orthorhombic Sc4As3 (#62), (102) surface plane by r2SCAN+rVV10 -> specific surface energy 1.34 J/m²
CoAlB (C2/m) by r²SCAN -> formation enthalpy -0.32 eV atom⁻¹
orthorhombic Ni2TcB2 (#44) by r²SCAN -> volume 9.2 Å³ per atom
triclinic Y2TiO7 (#2) by r2SCAN+rVV10 -> highest magnetic moment on any atom 0.58 μB, magnetization 0.00 T, E(lowest non-FM order) − E(FM) -22 meV per magnetic atom
TaFeSn4 (P4/nbm) by r²SCAN -> highest magnetic moment on any atom 2.66 μB, magnetization 0.00 T, absolute spin polarisation at the Fermi level 0.00 %, E(lowest non-FM order) − E(FM) -108 meV per magnetic atom
cubic MoIn3O6 (#206) by r2SCAN+U -> net spin moment 0.00 μB per atom
triclinic Cu15O20As2 (#1) by r²SCAN -> bulk modulus 123 GPa
PrScSiO5 (C2/c) by r²SCAN -> formation enthalpy -3.52 eV atom⁻¹
rhombohedral CuB2O4 (#148) by r2SCAN+U (remark: the magnetic order is undecided) -> highest magnetic moment on any atom 0.72 μB, magnetization 0.00 T, E(lowest non-FM order) − E(FM) 0.0 meV per magnetic atom
triclinic Ti2SrH6 (#2) by r²SCAN (remark: the magnetic order is undecided) -> net spin moment 0.01 μB per atom
Sr2YCoO5 (Pnma) by r2SCAN+U -> calculated lowest direct bandgap 1.15 eV
(NO2)2Zr4(NO3)(PO4)2(OH)F10 (P1) by HSEsol -> formation enthalpy -2.36 eV atom⁻¹
orthorhombic Mo2ZrN4 (#36) by r²SCAN -> crystallographic density D_x 7.10 g/cm³, signed distance to the hull of all other phases (positive above) -106 meV per atom, cohesive energy per atom 6.24 eV atom⁻¹, N(E_F) 0.03 per eV per atom
trigonal Hf3Te7 (#147) by rev-vdW-DF2 -> crystallographic density D_x 7.80 g/cm³, signed distance to the hull of all other phases (positive above) 89 meV per atom, N(E_F) 0.64 per eV per atom
rhombohedral Mg3Si9B36C (#160) by HSE -> calculated lowest direct bandgap 1.64 eV
VAsO5 (P1) by r²SCAN -> volume 16.1 Å³ per atom [measured: VAsO5 (P21/c): volume 11.92 Å³/atom (298 K, diffraction)]
tetragonal ScCa2AsS2 (#139) by r2SCAN+rVV10 -> crystallographic density D_x 3.34 g/cm³, signed distance to the hull of all other phases (positive above) 70 meV per atom, cohesive energy per atom 5.10 eV atom⁻¹
P2ON2F2 (Fdd2) by diffusion Monte Carlo on cohesion (with LDA's fixed nodes) -> DMC cohesive energy 4.62 eV atom⁻¹
Mn3Al (Pm-3m) by r²SCAN -> rigidity modulus 59 GPa, Young's modulus 140 GPa
Ru2Bi2O7 pyrochlore by r²SCAN -> rigidity modulus 87 GPa, Young's modulus 226 GPa
monoclinic MoCu3La4O12 (#11) by r2SCAN+DMFT at 600 K, paramagnetic -> largest instantaneous local magnetic moment along one axis from DMFT 0.94 μB, largest PM-state long-lived site magnetic moment along one axis calculated with DMFT 0.84 μB
hexagonal GaCr4C2As (#194), double counting: fixed, bands: pbesol, kelvin: 600 by PBEsol+DMFT at 600 K with a fixed double counting -> magnetic-ion contribution to the states at the poorer edge of the DMFT gap (0 if there is no gap or a wide band sets it) 0.00 %
cubic Rh3CoFe4 (#229), double counting: fixed, bands: r2scan, kelvin: 600 by r2SCAN+DMFT at 600 K with a fixed double counting -> magnetic-ion contribution to the states at the poorer edge of the DMFT gap (0 if there is no gap or a wide band sets it) 0.00 %, average long-lived magnetic moment of the Fe atoms from DMFT 2.70 μB
trigonal AlGaZnAs2Se (#156), (11-21) surface plane by r²SCAN -> specific surface energy 0.86 J/m²